Formula  Symmetry  System  Theory  Remark  Result  experiment
monoclinic SnGeSe₂  P2₁/m  2D form, 1-layer-thick film  LDA  -  cleavage energy Ecl 0.4 J m-2  -
trigonal GaAl₂As₃ (11-20)  P3m1  slab thickness = 10.0 Å  HSE06@PBE  -  theoretical VBM–CBM gap 1.4 eV  -
BaAlSiH  P3m1  Sn substituting for Al, under +0.5% of biaxial strain in the (0001) plane (on the ordered crystal's own axes), 1 in 9  PBE  -  cell parameter a 4.350 angstrom; cell parameter along the c axis 5.227 angstrom; mean dopant–nearest-neighbour distance 1.935 angstrom; change in average atomic volume 0.795 %  -
orthorhombic Cd₂Zn₂SnGeO₈  Pmm2  -  MACE-MPA-0+D3(BJ) (machine-learned potential)  -  formation energy per atom -1.6 eV/atom  -
hexagonal stannic oxide (SnO₂)  P6₃mc  2D form, 1-layer-thick film  LDA  -  electron effective mass 0.35 m0  -
Bi2S3  R-3m  sheet, 2 layers  PET-OMat-S+D3(BJ) (machine-learned potential)  -  cleavage energy Ecl 0.3 J m-2  -
tetragonal Cs₂IBr  P4/mmm  -  r2SCAN  -  bulk modulus 10 GPa  -
orthorhombic Pb₂OFCl  Cmme  -  SevenNet-l3i5 (machine-learned potential)  -  formation energy per atom -1.6 eV/atom  -
trigonal InGaSe₂  P-3m1  zinc-for-gallium substitution, doped at 1 in 8, biaxially strained by -1.2% in the (0001) plane  PBE+D3(BJ)  doubtful: the moment doesn't fit the electron count, so bands are partly filled on this k-mesh  M_tot per cell 0.555 μB; largest atomic spin magnetic moment 0.030 μB  -
tetragonal PtCuAl₄ (100)  I422  slab thickness = 9.1 Å  PBE  doubtful  electronic density of states near the Fermi level (within about 0.2 eV) 0.333 states/eV per atom  -
trigonal InAl₃N₄ (11-20)  P3m1  slab thickness = 8.0 Å  PBEsol  -  ionization potential (IP) 5.4 eV  -
zinc-blende boron phosphide (110)  -  slab thickness = 9.5 Å  PBE  -  E_vac − E_CBM 5.1 eV  -
trigonal Mg₂CdZnO₄ (11-20)  P3m1  slab thickness = 8.4 Å  PBE  -  E_vac − E_CBM 4.1 eV  -
orthorhombic In₂AlAs₃ (100)  Imm2  slab thickness = 8.4 Å  HSE06  -  theoretical VBM–CBM gap 1.8 eV  -
orthorhombic lead diiodide (PbI₂)  Cmce  -  rev-vdW-DF2  -  atomic volume 43 Å³ per atom  PbI2 (R-3m): volume = 41.84 Å³/atom (diffraction)
matlockite-type SrFCl  P4/nmm  -  PBE  -  theoretical lowest direct bandgap 5.946 eV  -